At the r2SCAN level, Mo2Sc (P4/nmm, no. 129) shows a magnetic moment per atom of 0.00 μ_B/atom.
According to r2SCAN+U, a (112)-oriented β-chromic phosphate surface has a surface energy per unit area of 1.06 J/m2.
According to r2SCAN, YMgCo2 (P2/m) has a maximum local magnetic moment of 1.91 μ_B, a saturation magnetic polarisation J_s of 0.51 T, an abs(P(E_F)) of 21 % and a lowest energy among non-FM spin configurations, referenced to FM of 5 meV per magnetic atom.
At the r2SCAN+rVV10 level, In2S3 (P3m1) (no spin) shows an enthalpy of formation of -0.75 eV per atom. As measured, In2S3 (I41/amd) has a formation enthalpy of -82.8 kcal/mol (Knudsen mass spectrometry).
According to r2SCAN, O5Sr2Y2 (P21/m, no. 11) has an enthalpy of formation of -3.44 eV per atom.
According to HSE06, orthorhombic NbO(PO4) (Pnma) has a calculated smallest direct gap of 3.76 eV.
According to r2SCAN, Fe4Ge4Tm3 (Immm, no. 71) (remark: 4f moments left out) has a maximum local magnetic moment of 2.62 μ_B, a saturation magnetic polarisation J_s of 0.00 T, an abs(P(E_F)) of 0.00 % and a lowest energy among non-FM spin configurations, referenced to FM of -77 meV per magnetic atom.
According to HSE06, chalcopyrite magnesium silicon diphosphide (I-42d, no. 122) has a magnetic moment per atom of 0.00 μ_B/atom.
According to r2SCAN+rVV10, AuGeSe3 (P4/nmm) has an average volume per atom of 20.9 Å3/atom.
According to r2SCAN+rVV10, Mn3P4RuTi (P21/m, no. 11) has a maximum local magnetic moment of 3.25 μ_B, a saturation magnetic polarisation J_s of 0.00 T, an abs(P(E_F)) of 0.00 % and a lowest energy among non-FM spin configurations, referenced to FM of -82 meV per magnetic atom.
According to r2SCAN+rVV10, MnTe2Ti (P4/mmm, no. 123) has a crystallographic density D_x of 5.61 g/cc, a signed distance to the hull of all other phases (positive above) of 155 meV atom⁻¹, a cohesive energy of 3.89 eV per atom and a density of states at the Fermi level of 0.51 per eV per atom.
At the r2SCAN+rVV10 level, SnSiF (P1) (no spin) shows an enthalpy of formation of -1.32 eV per atom.
At the r2SCAN+rVV10 level, AuBiO5S (P21/c, no. 14) shows an enthalpy of formation of -1.18 eV per atom.
According to r2SCAN+rVV10, Zn3SnO5 (Pmn21) has an average volume per atom of 11.6 Å3/atom.
At the r2SCAN+U level, V3O7 (C2/c) shows a crystallographic density D_x of 3.59 g/cc and a signed distance to the hull of all other phases (positive above) of 1 meV atom⁻¹. When it is measured, the density is 3.58 g/cm³.
According to the RPA on a reaction (on r2SCAN's orbitals, with some energies from r2SCAN), AsCoMn (Pnma, no. 62) (reaction: uptake_N2) (remark: from its rivals) has a RPA energy release (−ΔE) for the N2 uptake reaction of 0.51 eV per molecule.
According to r2SCAN, MnSiZr4 (P4/mcc, no. 124) has an incompressibility of 105 GPa.
At the r2SCAN level, BaO7W2 (I4/mmm, no. 139) shows a crystallographic density D_x of 7.81 g/cc, a signed distance to the hull of all other phases (positive above) of 182 meV atom⁻¹ and a cohesive energy of 6.25 eV per atom.
According to r2SCAN+rVV10, CoS6TiW2 (P-62m, no. 189) has an average volume per atom of 17.2 Å3/atom.
According to r2SCAN+U, LiMnF3 (R3c) has an average volume per atom of 11.0 Å3/atom.
At the r2SCAN+rVV10 level, ordered Ge0.4Si0.6Se (C2, no. 5) shows a magnetic moment per atom of 0.00 μ_B/atom.
At the r2SCAN+rVV10 level, ScSbSe2 (P21/m) shows an average volume per atom of 27.6 Å3/atom.
According to r2SCAN, LaPt4Tl (P63mc, no. 186) has a crystallographic density D_x of 16.02 g/cc, a cohesive energy of 5.54 eV per atom and a density of states at the Fermi level of 0.301 per eV per atom.
At the r2SCAN+rVV10 level, Se5Sn (C2/m, no. 12) shows a magnetic moment per atom of 0.00 μ_B/atom.
According to r2SCAN+rVV10, Bi2Sn3Te6 (R-3m, no. 166) has an average volume per atom of 33.6 Å3/atom.
According to SCAN, zinc blende copper monochloride has an average volume per atom of 19.1 Å3/atom. Experimentally, CuCl (F-43m) has a volume of 19.90 Å³/atom (diffraction).
According to r2SCAN, Co2Ru6V3Zn (P-3m1, no. 164) has an enthalpy of formation of -0.17 eV per atom.
At the r2SCAN+rVV10 level, MgSbTe (P3m1, no. 156) shows an average volume per atom of 32.3 Å3/atom.
According to r2SCAN, Co4FePt (P-6, no. 174) has a crystallographic density D_x of 11.39 g/cc, a signed distance to the hull of all other phases (positive above) of 125 meV atom⁻¹, a cohesive energy of 4.90 eV per atom and a density of states at the Fermi level of 0.78 per eV per atom.
At the r2SCAN level, Fe10Nb3Sn5Ti2 (Immm, no. 71) shows an enthalpy of formation of -0.07 eV per atom.
According to r2SCAN, SrTiF6 (I4/m) has an average volume per atom of 19.3 Å3/atom.
At the r2SCANh level, BaBi2O6 (Pmma, no. 51) shows an enthalpy of formation of -1.31 eV per atom.